First-principles data

| formula | space group | theory | remark | formation energy from the elements [eV atom⁻¹] | lab value |
|---|---|---|---|---|---|
| CrVO3F | Cmcm | PBE+U | - | -2.56 | - |
| Sb3GaAs4 | R3m | PBE+D3(BJ) | doubtful: it includes the strain energy of another functional's geometry | 0.16 | - |
| hexagonal InNi2 | - | LDA | doubtful: it includes the strain energy of another functional's geometry | -0.06 | - |
| LaPt2GeSi | Pmm2 | PET-OMat-S (machine-learned potential) | - | -1.04 | - |
| monoclinic Sn5MgO6 | Pm, monoclinic | PBE+D3(BJ) | - | -1.42 | - |
| monoclinic Pd2Ni2GeSi3 | Pm, monoclinic | LAK | doubtful: it includes the strain energy of another functional's geometry | -0.25 | - |
| hexagonal Ni3Mn | P-6m2, hexagonal | r²SCAN | doubtful | 0.04 | - |
| 10H-SiC | P3m1 | PET-OMat-S (machine-learned potential) | - | -0.26 | SiC (phase not stated): formation enthalpy -15 kcal/mol (298 K) |
| orthorhombic SnAgFeSb | Pmn2_1, orthorhombic | r²SCAN | doubtful: it includes the strain energy of another functional's geometry | 0.29 | - |
| trigonal ordered Hf0.75Ti0.25S2 | P-3m1, trigonal | rev-vdW-DF2 | doubtful: it includes the strain energy of another functional's geometry | -1.72 | - |
| CuAu-ordered Ga0.5Al0.5As | P-4m2, tetragonal | PW91 | - | -0.44 | - |
| tetragonal ZnCa2As2 | I4/mmm, tetragonal | PBEsol+D3(BJ) | - | -0.73 | - |
| cubic trichromium silicide | Pm-3n, cubic | LDA | - | -0.39 | formation enthalpy -30 kcal/mol (298 K) |
| trigonal SnSi2C3 | P3m1, trigonal | PBE | doubtful: it includes the strain energy of another functional's geometry | 0.66 | - |
| ScBN2 | P-6m2 | SCAN | doubtful: it includes the strain energy of another functional's geometry | 0.01 | - |
| tetragonal Sn3MgO4 | P4mm, tetragonal | PBEsol | doubtful: it includes the strain energy of another functional's geometry | -1.56 | - |
| CuAu-type In0.5Ga0.5P | - | PBEsol | - | -0.28 | - |
| Ni6WO12 | R-3 | PBE+U | - | -1.09 | - |
| orthorhombic ordered Hf0.5Ti0.5S2 | Cmmm, orthorhombic | PBEsol | - | -1.34 | - |
| quartz-type germanium(IV) oxide | - | MS2 | doubtful: it includes the strain energy of another functional's geometry | -1.81 | formation enthalpy -550 kJ/mol (298 K, thermochemical tables) |
| CsAgGe2Cl6 | P4/mmm | PBEsol | - | -0.89 | - |
| monoclinic MnBiSe3 | C2/m, monoclinic | r2SCAN+rVV10 | doubtful: it includes the strain energy of another functional's geometry | -0.43 | - |
| tetragonal SnCs2GeBr6 | P4/mmm, tetragonal | PET-MAD-S 1.6 (machine-learned potential) | - | -1.41 | - |
| monoclinic Pb8SSe3Te4 | C2/m, monoclinic | optB88-vdW | - | -0.54 | - |
| orthorhombic TaHfSi | Pnma, orthorhombic | PW91 | doubtful: it includes the strain energy of another functional's geometry | -0.66 | - |
| tetragonal HfSiGe2 | P-4m2, tetragonal | PBEsol | doubtful: it includes the strain energy of another functional's geometry | 0.42 | - |
| Ru2Co3Ni3 | P-4m2 | PBEsol | - | 0.15 | - |
| Cu2ZnSnS4 | I-4 | r²SCAN | - | -0.58 | formation enthalpy -467.6 kJ/mol, or -0.6058 eV/atom |
| trigonal Pb3C2Ge | P3m1, trigonal | PET-OMat-S (machine-learned potential) | - | 1.15 | - |
| BSbO4 | I41/amd | SevenNet-l3i5 (machine-learned potential) | - | -1.64 | - |
| laffittite (HgAgAsS3) | - | r²SCAN | - | -0.20 | - |
| monoclinic Al2In2YN5 | Cm, monoclinic | PBEsol | doubtful: it includes the strain energy of another functional's geometry | -0.80 | - |